Formula  Symmetry  Theory  Remark  Theoretical bandgap [eV]  experimental value
Bi₂SeCl  R3̄m  r2SCAN+rVV10  without spin-orbit coupling  0.00  -
monocalcium silicate-walstromite  -  HSE06  -  6.60  -
SrRu₂O₆  P3̄1m  HSE06  -  2.35  band gap = 0.4 eV (single crystal, 10 K, Ru L3 RIXS)
Rb8H3S  R-3m  r2SCAN+rVV10  -  0.00  -
Ba4Mo3Se7  Fm-3m  HSE06  -  1.49  -
Ag8CuV7F48  C2/m  r²SCAN  -  0.31  -
Hf₂Hg₃N  P3̄m1  r²SCAN  -  0.00  -
Ag₁₀AuTc(PO₄)₄  I4̄  HSE06  -  1.42  -
KSr₂NClF  P3m1  r²SCAN  -  1.84  -
BaAg8S5  P21/m  r2SCAN+rVV10  -  0.81  -
PbCd₃Si₂O₉  P2₁/c  HSE06  -  2.17  -
MgAl₂Si₁₀O₂₄  P1  evGW0  -  8.57  -
MgHfSi2Te6  R3  HSE06  -  1.76  -
ScRh₃Ge₂  P3̄m1  r²SCAN  -  0.00  -
LaAl₂As₃  Cmc2₁  HSE06  -  1.05  -
Rb4Sr2ZrNbO7N  Pc  DD-RSH-CAM with spin-orbit coupling  -  5.57  -
W₃₃C₄₆  P321  r²SCAN  -  0.00  -
Zn24Se6S17  Pm  HSE06  -  2.65  -
RbMgBO₃  C2/m  HSE06  -  4.90  -
Na₂Mg₃W₅N₁₀  R3m  r²SCAN  -  0.00  -
Al₄AsP₃  P6₃mc  DD-r2SCANH with spin-orbit coupling  -  2.70  -
Y₇Cr₈O₂₄  Pm  HSE06  -  0.46  -
LiGd₂SiB₃O₁₀  P1̄  HSE06  -  6.74  -
Sr₂Al₂Ge₃  C2/m  r²SCAN  -  0.00  -
BaAlAsO  Cmcm  HSE06  -  0.73  -
lithium strontium germanate (Li₂SrGeO₄)  P3₁21  HSE06  -  5.79  -
chromium silicon tritelluride (CrSiTe₃)  R3̄  HSE06  -  0.92  band gap = 0.4 eV (layered rhombohedral R-3, single crystal, 300 K, UV-visible absorption)
Ba2PdPt  P21/m  r²SCAN  -  0.00  -
Al₂PI₃  I4̄2d  r²SCAN  -  2.40  -
KYTe2  R-3m  HSE06  -  2.02  -
Ra₄ThO₆  R3̄c  HSE06  -  3.87  -
Ti₄Sb₂S₁₁  P1̄  HSE06  -  0.68  -